{"formula": "KCdSbCl6 (11-20)", "sg": "#149", "case": "t_film = 3.4 Å", "xc": "N12-SX", "theoretical E_g [eV]": 3.31}
{"formula": "hexagonal Fe3Ge (10-11)", "case": "t_film = 9.0 Å", "xc": "WC", "remark": "doubtful: it includes the strain energy of another functional's geometry", "surface energy σ [J/m^2]": 2.71}
{"formula": "Pb3SnSe3Te (110)", "sg": "#99", "case": "t_film = 9.4 Å", "xc": "HISS", "ionization potential [eV]": 4.36}
{"formula": "PdIn", "sg": "#191", "xc": "HSE12s", "DOS within ~0.4 eV of E_F [states/eV per atom]": 0.358}
{"formula": "InSb-IV", "sg": "Cmcm", "case": "Ni substituting for In (site 1 of 2), 1 in 12", "xc": "r2SCAN meta-GGA", "remark": "doubtful: it includes the strain energy of another functional's geometry", "substitution energy E_sub [eV]": 0.94}
{"formula": "CaPS3", "case": "C substituting for P in a sheet, 1 in 6", "xc": "N12-SX", "M_tot per cell [μ_B]": 1}
{"formula": "Ir3Ni4", "sg": "I4/mmm", "xc": "r2SCAN meta-GGA", "DOS within ~0.4 eV of E_F [states/eV per atom]": 1.419}
{"formula": "Ba3RaTe4", "sg": "#221", "xc": "r²SCAN+rVV10", "conduction-band effective mass [m_e]": 0.38}
{"formula": "Co3Pd2", "sg": "#194", "xc": "DFT-LDA", "enthalpy of formation [eV/atom]": 0.12}
{"formula": "ordered InP0.75Sb0.25", "sg": "#1", "case": "aluminum at the indium position (Al(In)) (site 1 of 8), 1 out of 16", "xc": "MS1", "remark": "doubtful: it includes the strain energy of another functional's geometry", "substitution energy E_sub [eV]": -0.68}
{"formula": "NaLiCO3", "sg": "#189", "case": "chlorine at the oxygen position (Cl(O)) (5-fold site), 1 out of 18", "xc": "PBEsol+D3", "M_tot per cell [μ_B]": 1, "largest on-site spin moment [μ_B]": 0.541}
{"formula": "MgAg2SiS4", "sg": "#121", "xc": "HSE06 hybrid DFT", "theoretical E_g [eV]": 2.62}
{"formula": "cubic Cu3N", "case": "chromium at the copper position (Cr(Cu)), dopant: Cr, 8.33%", "xc": "HSE06 hybrid DFT", "theoretical E_gap (HOMO-LUMO) [eV]": 0.198, "M_tot per cell [μ_B]": 4.999}
{"formula": "LuF3", "sg": "#221", "case": "oxygen at the fluorine position (O(F)), 1 out of 24", "xc": "optB88-vdW", "M_tot per cell [μ_B]": 1, "largest on-site spin moment [μ_B]": 0.897}
{"formula": "rhombohedral graphite (C)", "sg": "R-3m", "case": "Ge substituting for C, 1 in 50", "xc": "HSE06 hybrid DFT", "theoretical width of the largest electronic gap close to E_F [eV]": 0.397, "theoretical E_gap (HOMO-LUMO) [eV]": 0.397, "experimental value": "undoped C (diamond, Fd-3m): band gap = 5.47 eV"}
{"formula": "ZrTaC2", "sg": "Pmmn", "case": "(010) surface, 9.1 Å film", "xc": "optB88-vdW", "theoretical E_g [eV]": 0.00}
{"formula": "LaRhPF", "sg": "P4/nmm", "case": "(100) surface, 9.7 Å film", "xc": "SG4", "DOS within ~0.2 eV of E_F [states/eV per atom]": 0.305}
{"formula": "BaSr3Sb2O (100)", "sg": "#107", "case": "t_film = 9.9 Å", "xc": "r2SCAN meta-GGA", "CBM depth below vacuum [eV]": 1.99}
{"formula": "Sr2PbSn3Se9", "sg": "C2", "xc": "DFT (PBEsol)", "enthalpy of formation [eV/atom]": -0.68}
{"formula": "VNb2TaO8", "sg": "P2/m", "case": "Fe substituting for Nb, 1 in 4", "xc": "r2SCAN meta-GGA", "a [Å]": 4.733, "length of lattice vector b [Å]": 3.054, "lattice constant c [Å]": 9.496, "average bond length at the dopant site (6 nearest neighbors) [Å]": 2.108, "relative change in volume per atom [%]": -1.395}
{"formula": "CeO", "sg": "Fm-3m", "case": "(001) surface, 14.8 Å film", "xc": "HSE06 hybrid DFT", "theoretical E_g [eV]": 0.00}
{"formula": "ordered Ba0.5Sr0.125Ca0.375", "sg": "#123", "case": "sodium at the strontium position (Na(Sr)), 1 out of 4", "xc": "HSE06 hybrid DFT", "substitution energy E_sub [eV]": -0.09}
{"formula": "Rb2SrSn2Se4 (010)", "sg": "#12", "case": "t_film = 4.2 Å", "xc": "r²SCAN+D3(BJ)-ATM", "ionization potential [eV]": 4.60}
{"formula": "Co2Pt5Ni5", "sg": "#12", "case": "gallium at the platinum position (Ga(Pt)) (next to 8 Ni and 4 Pt), 1 out of 15", "xc": "DFT (PBEsol)", "substitution energy E_sub [eV]": -1.30}
{"formula": "Sc10In3Sb3", "sg": "#189", "xc": "DFT (PBEsol)", "DOS within ~0.4 eV of E_F [states/eV per atom]": 0.850}
{"formula": "Sc3In5", "sg": "#65", "case": "aluminum at the indium position (Al(In)) (site 3 of 3), 1 out of 20", "xc": "HSE06 hybrid DFT", "substitution energy E_sub [eV]": 0.13}
{"formula": "Ca2Pd3AgAs4", "sg": "#115", "case": "cadmium at the silver position (Cd(Ag)), 1 out of 4", "xc": "r2SCAN meta-GGA", "DOS within ~0.4 eV of E_F [states/eV per atom]": 0.332}
{"formula": "MnFe6Co", "sg": "#139", "case": "neutral cobalt-site vacancy (V(Co)), 32-atom supercell", "xc": "r2SCAN meta-GGA", "DOS within ~0.4 eV of E_F [states/eV per atom]": 0.774, "near-E_F spin polarization [%]": -58.00, "M_tot per cell [μ_B]": 83.49, "largest on-site spin moment [μ_B]": 3.335}
{"formula": "Sr2Zn5Ge3", "sg": "#35", "case": "aluminum at the zinc position (Al(Zn)) (next to 1 Ge and 4 Zn), 1 out of 15", "xc": "optB86b-vdW", "DOS within ~0.4 eV of E_F [states/eV per atom]": 0.249}
{"formula": "MgHgPbSiP4", "sg": "#82", "xc": "DFT-LDA", "bulk modulus K [GPa]": 72}
{"formula": "In4BiSb3O8", "sg": "#166", "xc": "r2SCAN meta-GGA", "remark": "doubtful", "DOS within ~0.4 eV of E_F [states/eV per atom]": 0.155}
{"formula": "InTeI", "sg": "#12", "case": "selenium at the iodine position (Se(I)), 1 out of 12", "xc": "HSE06+D3(BJ)", "remark": "doubtful", "theoretical width of the largest electronic gap close to E_F [eV]": 1.021}